Lattice constant c: calculated and measured

### Cs3MnF7 (P4/mbm)
| source | value | notes |
|---|---|---|
| lab | 6.233 Å | K3SiF7 type |
| PBE+U | 6.314 Å | calculated |
| r2SCAN meta-GGA | 6.24 Å | calculated |

### hexagonal BaVS3 (P63/mmc)
| source | value | notes |
|---|---|---|
| lab | 5.615 Å | hexagonal, 300 K, synchrotron powder XRD |
| lab | 5.61 Å | hexagonal, 298 K |
| GGA-PBE | 5.709 Å | calculated |

### ZrOsP (P-62m)
| source | value | notes |
|---|---|---|
| lab | 3.842 Å | ordered Fe2P type |
| r2SCAN meta-GGA | 3.86 Å | calculated |

### CeMnSi (P4/nmm)
| source | value | notes |
|---|---|---|
| lab | 7.329 Å | powder X-ray diffraction |
| r2SCAN meta-GGA | 6.435 Å | calculated |
| GGA-PBEsol | 6.39 Å | calculated |

### Mg2TiO4 (P4322)
| source | value | notes |
|---|---|---|
| lab | 8.412 Å | tetragonal |
| lab | 8.414 Å | tetragonal qandilite, low-temperature form synthesized at 773 K |
| lab | 8.416 Å | powder XRD |
| r2SCAN meta-GGA | 8.393 Å | calculated |

### Li2PtF6 (P42/mnm)
| source | value | notes |
|---|---|---|
| lab | 9.14 Å | trirutile |
| lab | 9.123 Å | 150 K, diffraction |
| GGA-PBEsol | 9.166 Å | calculated |
| r2SCAN meta-GGA | 9.117 Å | calculated |

### LaAl2Ge2 (P-3m1)
| source | value | notes |
|---|---|---|
| lab | 7.013 Å | powder, X-ray diffraction |
| GGA-PBE | 7.012 Å | calculated |
| GGA-PBEsol | 6.935 Å | calculated |
| r2SCAN meta-GGA | 7.06 Å | calculated |

### Na3Ca3AlAs4 (P63mc)
| source | value | notes |
|---|---|---|
| lab | 7.21 Å | diffraction |
| r2SCAN meta-GGA | 7.194 Å | calculated |

### chalcopyrite AgInSe2
| source | value | notes |
|---|---|---|
| lab | 11.7 Å | chalcopyrite, x-ray diffraction |
| lab | 11.67 Å | chalcopyrite |
| lab | 11.714 Å | powder, X-ray diffraction |
| r2SCAN meta-GGA | 11.87 Å | calculated |
| DFT-LDA | 11.77 Å | calculated |
| SCAN | 11.85 Å | calculated |
| PBE0 | 11.88 Å | calculated |
| GGA-PBE | 12.07 Å | calculated |

### CaMn2Bi2 (P-3m1)
| source | value | notes |
|---|---|---|
| lab | 7.635 Å | hexagonal Ce2SO2-type, single crystal, x-ray diffraction |
| r2SCAN meta-GGA | 7.609 Å | calculated |

### ZrV2Ga4 (I4/mmm)
| source | value | notes |
|---|---|---|
| lab | 5.207 Å | - |
| r2SCAN meta-GGA | 5.156 Å | calculated |

### ScCuS2 (P3m1)
| source | value | notes |
|---|---|---|
| lab | 6.098 Å | trigonal, single crystal |
| lab | 6.099 Å | trigonal |
| HSE06 hybrid DFT | 6.074 Å | calculated |
| GGA-PBEsol | 5.917 Å | calculated |
| GGA-PBE | 6.025 Å | calculated |
| r2SCAN meta-GGA | 5.998 Å | calculated |